DFT results

[optPBE-vdW] HfAu4Zn [P-1]: density of electronic states g(E) within roughly 0.4 eV on either side of the Fermi level = 0.334 states/eV per atom
[PBEsol] antiperovskite Co3MgC [Pm-3m]: unit cell dimension a = 3.728 angstrom, theoretical density = 6.833 g/cc, average nearest-neighbor distance = 2.018 angstrom, mean separation ⟨d⟩ between cobalt and its 2 closest neighbors = 1.864 angstrom [measured: a = 3.802 Å (powder X-ray diffraction)]
[rVV10] ZrMoS2Te2 [P-6m2]: net spin moment = 0.02 μB per atom
[PBEsol] Gd6Ga2CO [Fm-3m] (remark: doubtful: the cell and its end members may not have kept one structure): formation energy referenced to the Pm-3m phases of Gd3GaO and Gd3GaC = -39.40 meV/atom
[PBEsol] Ta2WCo [Fm-3m]: formation enthalpy = -0.07 eV/atom
[r2SCAN] KAg3TiSe4 [P-43m]: me* = 0.62 m₀
[r2SCAN+D3(BJ)] In3Ga5Se5S3 [P3m1], +0.75% equibiaxial strain in (0001) (remark: without LO-TO splitting): highest optical phonon frequency at Γ = 316 1/cm
[SevenNet-l3i5 (machine-learned potential)] Nb2Mn3Si [R-3m]: V/N = 13.4 Å^3/atom
[r2SCAN] InGa2Al [Pmmm]: theoretical bandgap energy = 0.00 eV
[PBEsol] Ti2TaNbC4 [P4mm]: min. optical phonon freq. at Γ (imag. as negative) = 144.2 1/cm, ρab (phonon-limited, 300 K) = 15.08 micro-ohm cm, phonon-limited resistivity along the c axis at 300 K = 29.75 micro-ohm cm, dimensionless electron–phonon coupling λel-ph = 0.432, electron mean free path at 300 K = 7.002 nm
[AM05] NiZnSi [P42/mmc]: density of electronic states g(E) within roughly 0.2 eV on either side of the Fermi level = 0.477 states/eV per atom
[PBEsol] Ag2HgGeS4 [I-42m] (remark: without LO-TO splitting): highest optical phonon frequency at Γ = 363 1/cm
[GW (G0W0 from PBE)] B2PSb [P-4m2], [110]–[001] shear strain: +1.12%: theoretical bandgap energy = 1.14 eV
[PBEsol] NaPdPS4 [I4/mcm]: V/N = 23.1 Å^3/atom [measured: volume 23.33 Å³/atom (diffraction)]
[r2SCAN] ZnAlBO4 [I-4]: V/N = 10.1 Å^3/atom
[r2SCAN] NiPtH6 [R-3] (remark: without LO-TO splitting): highest optical phonon frequency at Γ = 2097 1/cm
[rVV10] Ge2As2Te5 [P-3m1], uniaxial ε_[11-20] = -2.25%, ε⊥ = 0: min. optical phonon freq. at Γ (imag. as negative) = -76.02 1/cm
[HSE06] CdY2PbO6 [R3], in the CdBi2PbO6 lattice: theoretical bandgap energy = 2.62 eV
[HSE06] RbLiBr2 [Immm], +0.75% axial strain in the [100] direction: theoretical bandgap energy = 5.41 eV
[PBEsol] BaRh2As [R-3m]: bulk modulus = 77 GPa
[PBEsol] Ta4TiVN6 [P-6]: elastic stiffness c33 = 677.7 GPa, elastic stiffness c44 = 189.5 GPa, isotropic Poisson ratio (VRH) = 0.248, longitudinal wave velocity of the polycrystalline aggregate = 6.880 km/s, transverse sound velocity vt of the polycrystalline aggregate = 3.983 km/s, Debye temperature from elastic constants = 597.8 K
[PBEsol] Li2TlPO4 [I-42m], -0.5% axial strain in the [100] direction: strain energy per atom = 0.072 meV/atom, uniaxial tensile stress (negative in compression) = -0.249 GPa
[PET-OMAD-S (machine-learned potential)] FeSi [Pm-3m], at 9 GPa: bulk modulus = 284 GPa [measured: FeSi (Pm-3m): bulk modulus 225 GPa (powder, experimental equation of state to 67 GPa)]
[PBEsol] Co4Al3Si [P4/mmm]: transverse sound velocity vt of the polycrystalline aggregate = 4.077 km/s, Debye temperature from elastic constants = 606.8 K
[SevenNet-0 (machine-learned potential)] Nb2W3Co4 [P-3m1]: formation enthalpy = -0.08 eV/atom
[HSE06] GaAl3N2P2 [P3m1], +3% equibiaxial strain in (0001): theoretical bandgap energy = 0.38 eV
[BLYP] ZrSn3S6Se2 [R-3m], on the lattice of TiSn3S6Se2: theoretical bandgap energy = 0.38 eV
[LDA] Ti2MoCr [Fm-3m] (remark: not the ground state): net spin moment = 0.59 μB per atom
[rVV10] LuAuSTe [R-3m] (remark: without LO-TO splitting): highest optical phonon frequency at Γ = 284 1/cm
[HSE06] Hg4Zn2S3Se3 [P3m1]: V/N = 25.6 Å^3/atom
[r2SCAN] LuNiGa [P-6m2]: V/N = 17.3 Å^3/atom
[MACE-MPA-0+D3(BJ) (machine-learned potential)] AlPSiSe [P3m1]: elastic stiffness c44 = 18.28 GPa, isotropic Poisson ratio (VRH) = 0.259